Task: estimate the r2SCAN+rVV10 shifted to the HSE06 gap result for Sr₂ZnO₂Br₂ in I4/mmm.
Answer: static index of refraction (electronic only) 1.92, high-frequency dielectric constant ε∞ 3.69, n(589 nm) 1.96, double refraction at long wavelengths 0.027, birefringence (λ = 589 nm) 0.030 and Abbe number (νd) 37

Q: What does r2SCAN meta-GGA give for Sr₂BiCuO₆ in C2/m?
A: The electron density-of-states effective mass is 7.3 m_0, the effective density of states for electrons at room temperature is 5e+20 cm⁻³, the energy difference between the first and second conduction bands is 1.58 eV, the hole effective mass is 1.7 m_0, the valence-band density-of-states effective mass is 1.9 m_0 and the 300 K effective density of valence-band states NV is 6.6e+19 cm⁻³.

Task: estimate the r2SCAN + spin-orbit coupling result for SrCd2UO6 in R3.
Answer: valence-band spin splitting Δv 78 meV, valence-band spin-splitting coefficient α 0.34 eV Å, magnitude of the conduction-band spin splitting 18 meV and conduction-band spin-splitting coefficient α 0.06 eV Å

Q: What does r2SCAN+rVV10 give for potassium calcium triiodide in Cmcm?
A: The mean K Bader volume is 22.7 Å3, the mean Ca Bader volume is 14.6 Å3 and the mean I Bader volume is 53.1 Å3.

Q: What does r2SCAN meta-GGA give for SrAg₂F₈ in I422?
A: The Pugh ratio (K/G) is 2.86, the speed of longitudinal sound waves is 3.32 km/s, the shear-wave speed cs is 1.62 km/s, the average elastic wave velocity vm is 1.82 km/s, the Debye temperature is 215 K and the glass limit of κ_lat is 0.58 W/m-K.

Task: estimate the r2SCAN+U shifted to the HSE06 gap result for CaMnGe2O6 in C2/c.
Answer: static index of refraction (electronic only) 1.82, high-frequency dielectric constant ε∞ 3.31, n(589 nm) 1.85, double refraction at long wavelengths 0.056, birefringence (λ = 589 nm) 0.060 and Abbe number (νd) 35

Task: estimate the r2SCAN meta-GGA result for TiCu₆Zn₅ in Cmmm.
Answer: Vzz(Ti) -1.72 ×10²¹ V/m², titanium electric field gradient (EFG) asymmetry parameter 0.52, modulus of the titanium nuclear quadrupole coupling e²Qq/h 10.2 MHz and highest Ti NQR frequency 2.13 MHz

Q: What does r2SCAN+rVV10 give for CaHfZnSb₃ in P2₁/m?
A: The unscreened Drude plasma energy is 3.22 eV, the minimum principal-axis bare plasma energy ħω_p,min is 2.14 eV, the lowest plasmon excitation energy is 14.88 eV, the solar absorptance αs (opaque) is 55 %, the visible light transmittance of a 10 nm film is 32 % and the spectral extent of optical hyperbolicity is 0.00 eV.

Q: What does r2SCAN + spin-orbit coupling give for zabuyelite (dilithium carbonate)?
A: The bandgap (r2SCAN, SOC included) is 5.84 eV.
As measured, Li2CO3 (C2/c) has an optical gap of 7.5 eV (roughly, between 7.1 and 7.6 eV by the onset's assumed shape, at 295 K, by reflection electron energy loss spectroscopy).

Q: What does r2SCAN meta-GGA give for Co₅Ni₂ in C2/m?
A: The formation energy per atom is 0.00 eV/atom.

Q: What does r2SCAN meta-GGA give for ScFe2BP in I4mm?
A: The intraband plasma frequency is 3.77 eV, the vF,rms is 3.98 ×10⁵ m/s, the product of resistivity and mean free path is 15.5 ×10⁻¹⁶ Ω m², the smallest intraband plasma frequency is 3.34 eV, the largest principal value of ωp is 4.51 eV and the resistivity scaling figure of merit ρλ for the best axis is 13.2 ×10⁻¹⁶ Ω m².

Q: What does HSE06 hybrid DFT give for Na₂Cu₃(SeO₃)₄·4H₂O in P2₁/c?
A: The calculated direct band gap is 4.11 eV.